Within BEEF-vdW, BaFe2Se3 [Pnma] is found to have a volume per atom of 26.1 A^3/atom. When BaFe2Se3 (Pnma) is measured, the volume is 25.21 Å³/atom (300 K, diffraction).